MACE-MPA-0 (machine-learned potential) run on orthorhombic NbTaCSi in No. 25 finished: atomic volume = 14.5 Å^3/atom
r²SCAN+SOC run on cubic AgCu₂In in No. 216, pressurized to 2 GPa finished: atomic volume = 15.2 Å^3/atom
PET-MAD-S 1.6+D3(BJ) (machine-learned potential) run on trigonal Ga₄TeSe₃ in No. 156, (0001) plane strained biaxially by -1% finished: atomic volume = 25.4 Å^3/atom
MACE-MPA-0 (machine-learned potential) run on orthorhombic MgZnO₂ in No. 26 finished: atomic volume = 12.2 Å^3/atom
r²SCAN run on cubic CsGeBr₃ in No. 221 finished: atomic volume = 34.3 Å^3/atom
r²SCAN run on MgCd3ZnTe5 in Cm, +2% biaxial strain in the (001) plane finished: atomic volume = 34.1 Å^3/atom
DFT-LDA run on trigonal ReWS₂Se₂ in No. 156, pressurized to 1.5 GPa finished: atomic volume = 17.6 Å^3/atom
SevenNet-l3i5 (machine-learned potential) run on orthorhombic TaNb in No. 65 finished: atomic volume = 18.3 Å^3/atom
GGA-PBEsol run on In2Ga2P3Sb in Amm2, Pm order finished: atomic volume = 24.7 Å^3/atom
PET-MAD-S 1.6 (machine-learned potential) run on tetragonal Cs₂PbSnI₆ in No. 123 finished: atomic volume = 49.7 Å^3/atom
GGA-PBEsol run on SiSn in Cm, -2% biaxial strain in the (010) plane finished: atomic volume = 26.1 Å^3/atom
GGA-PBE run on monoclinic Ir₄GeSi₃ in No. 6 finished: atomic volume = 14.8 Å^3/atom
GGA-PBE run on tetragonal FeNiB₂ in No. 119, (100) plane strained biaxially by +3.6% finished: atomic volume = 8.3 Å^3/atom
DFT-LDA run on hexagonal BAs in No. 194 finished: atomic volume = 17.6 Å^3/atom [experiment: BAs (F-43m): volume 13.63 Å³/atom (diffraction)]
r²SCAN run on tetragonal Zr₃Ga₂ in No. 127 finished: atomic volume = 19.9 Å^3/atom [experiment: volume 19.94 Å³/atom (diffraction)]
r²SCAN run on rhombohedral H₂HfTeO₆ in No. 148 finished: atomic volume = 9.0 Å^3/atom
GFN1-xTB (tight binding) run on TiO2 in P3221 finished: atomic volume = 17.0 Å^3/atom [experiment: TiO2 (P42/mnm): volume 10.41 Å³/atom (diffraction)]
PET-MAD-S 1.6 (machine-learned potential) run on tetragonal ZrNbCN in No. 123 finished: atomic volume = 11.8 Å^3/atom
CHGNet 0.3.0 (machine-learned potential) run on PdAuSn2 in P-3m1 finished: atomic volume = 22.1 Å^3/atom
DFT-LDA run on ZrMoCN in P3m1 finished: atomic volume = 10.7 Å^3/atom
rigid-ion Morse (force field) run on orthorhombic BaSrTi₂O₆ in No. 38, pressurized to 8 GPa finished: atomic volume = 11.9 Å^3/atom
rigid-ion Morse (force field) run on rhombohedral MnNiTi₂O₆ in No. 146 finished: atomic volume = 10.8 Å^3/atom
GGA-PBE run on tetragonal VNi₂ in No. 139 finished: atomic volume = 11.6 Å^3/atom [experiment: VNi2 (Immm): volume 11.57 Å³/atom (diffraction)]
PET-MAD-S 1.6+D3(BJ) (machine-learned potential) run on rhombohedral ScBiAl₂O₆ in No. 146, uniaxial [11̄00] strain of -1.6% finished: atomic volume = 10.2 Å^3/atom